SCAN run on monoclinic LiAlSi2O6 (space group C2/c, #15) finished: unit cell dimension a = 9.476 Å, b-axis length = 8.366 Å, c = 5.209 Å, unit cell parameter beta = 110.41 degrees; vs experiment: a = 9.466, b = 8.394, c = 5.22 Å (295 K, synchrotron powder XRD, on the paper's own axes)